Computed values

Q: What does SCAN give for monoclinic CaB3O3(OH)5·4H2O (P21/c) (remark: it relaxed far from the starting structure)?
A: The isotropic shear modulus is 14.9 GPa, the isotropic Young's modulus is 38.8 GPa, the isotropic Poisson's ratio is 0.306, the elastic constant C11 is 59.6 GPa, the elastic constant C12 is 24.8 GPa and the elastic constant C13 is 17.4 GPa.

Q: What does r2SCAN0 give for filled skutterudite LaRu4Sb12?
A: The isotropic shear modulus is 61.0 GPa, the isotropic Young's modulus is 156 GPa, the isotropic Poisson's ratio is 0.277, the elastic constant C11 is 236 GPa, the elastic constant C12 is 56.5 GPa and the elastic constant C13 is 56.5 GPa.
Experimentally, it has a C11 of 167.6 GPa (single crystal, 77 K, ultrasound).